Compound & Space group & System & Functional & Remark & Result & measured \\
\hline
SbAs3Se6 & P2_1/m, monoclinic & +1.6% uniaxial strain along [100] & r2SCAN+D3(BJ) & - & calculated band gap E_g 0.7 eV & - \\
WRu6Si5 & Cmmm & - & optB86b-vdW & doubtful: it includes the strain energy of another functional's geometry & heat of formation -0.4 eV/atom & - \\
LiCa2RuO6 & I4/m, tetragonal & -0.8% uniaxial strain along [110] & DFT-HSE06 & - & net magnetization 0.1 Bohr magnetons per atom & - \\
L10 PtFe & P4/mmm & -0.8% biaxial strain in the (001) plane & MEAM (force field) & not the ground state & strain-induced change in total energy 1.170 meV/atom; average in-plane normal stress (+ tensile, − compressive) -1.806 GPa & - \\
CSe2 & Cmce, orthorhombic & - & r2SCAN+rVV10 & - & atomic volume 28 Å3/atom & - \\
Fe2TeS6 & P4_2/mnm, tetragonal & at 20 GPa & DFT-r2SCAN & - & electronic DOS in a window of about ±0.4 eV centered on the Fermi energy 0.407 states/eV per atom; near-E_F spin polarization -27.70 %; maximum local spin moment 1.240 Bohr magnetons & - \\
La3B2C2N2 & C2/m, monoclinic & +1% biaxial strain in the (100) plane & rMS-RPBEl & - & electronic DOS in a window of about ±0.2 eV centered on the Fermi energy 0.227 states/eV per atom & - \\
TaCoNi2 & Amm2 & -1.5% biaxial strain in the (001) plane & DFT-r2SCAN & - & electronic DOS in a window of about ±0.2 eV centered on the Fermi energy 0.350 states/eV per atom; strain-induced change in total energy 8.031 meV/atom; average in-plane normal stress (+ tensile, − compressive) -7.287 GPa & - \\
ordered In0.875Al0.125Sb & Pmm2, orthorhombic & -3% uniaxial strain along [001] & DFT-PBEsol & - & electronic DOS in a window of about ±0.4 eV centered on the Fermi energy 0.426 states/eV per atom; uniaxial stress (tension positive) -3.351 GPa & - \\
Zn6S5Se & R3m, rhombohedral & - & DFT-r2SCAN & - & calculated lowest direct band-gap energy E_dir 2.170 eV & - \\
Co2AgCu3 & P4/mmm, tetragonal & - & DFT-PBEsol & - & heat of formation 0.2 eV/atom & - \\
Ga2AlN2P & Imm2, orthorhombic & - & DFT-r2SCAN & - & bulk elastic modulus 145 GPa & - \\
ordered ScTe0.75Se0.25 & Cmmm, orthorhombic & +1.2% uniaxial strain along [100] & DFT-r2SCAN & - & electronic DOS in a window of about ±0.2 eV centered on the Fermi energy 0.629 states/eV per atom; strain-induced change in total energy 0.703 meV/atom; uniaxial stress (tension positive) 0.796 GPa & - \\
TiNbNi2Al4 & Pmm2, orthorhombic & - & PET-OMat-S (machine-learned potential) & - & bulk elastic modulus 132 GPa & - \\
chalcopyrite CdSiAs2 & I-42d & - & DFT (LDA) & - & calculated lowest direct band-gap energy E_dir 0.647 eV & band gap 1.6 eV \\
GeSi5 & C222, orthorhombic & -1.5% biaxial strain in the (001) plane & PBE0 & - & calculated band gap E_g 1.5 eV & - \\
Nb2PdTe4 & C2/m, monoclinic & - & DFT (LDA) & - & atomic volume 23 Å3/atom & - \\
Ni4PdAl3 & P4/mmm, tetragonal & - & DFT-PBEsol & - & calculated band gap E_g 0.0 eV & - \\
Y2Pt3Pd3 & Pmmm, orthorhombic & - & SevenNet-l3i5 (machine-learned potential) & - & minimum optical phonon frequency ω_min at the Γ point (imaginary modes negative) 71.31 cm^-1 & - \\
AuPd3 & Cmmm, orthorhombic & at 6 GPa & optB88-vdW & - & calculated band gap E_g 0.0 eV & - \\
Cd2RhAl3 & R-3m, rhombohedral & at 10 GPa & r2SCAN+SOC & - & electronic DOS in a window of about ±0.2 eV centered on the Fermi energy 0.259 states/eV per atom & - \\
BaMgAgGa & R3m, rhombohedral & at 1.5 GPa & DFT-r2SCAN & - & electronic DOS in a window of about ±0.2 eV centered on the Fermi energy 0.584 states/eV per atom; mean Fermi velocity ⟨v_F⟩ 3.629 10⁵ m/s & - \\
Fe2Co3 & P3m1, trigonal & -1% uniaxial strain along [0001] & CHGNet 0.3.0 (machine-learned potential) & - & strain-induced change in total energy 0.353 meV/atom; uniaxial stress (tension positive) -1.071 GPa & - \\
CaSnO3 & R-3, rhombohedral & +2.25% shear strain between [1-100] and [11-20] & r2SCAN+rVV10 & - & lowest photon energy hν with α ≥ 10 μm⁻¹ 4.736 eV; 589 nm reflectivity 9.989 %; refractive index n (λ = 589 nm) 1.924; extinction coefficient κ (λ = 589 nm) 0.000; refractive index n (λ = 193 nm) 2.091; extinction coefficient κ (λ = 193 nm) 0.458 & - \\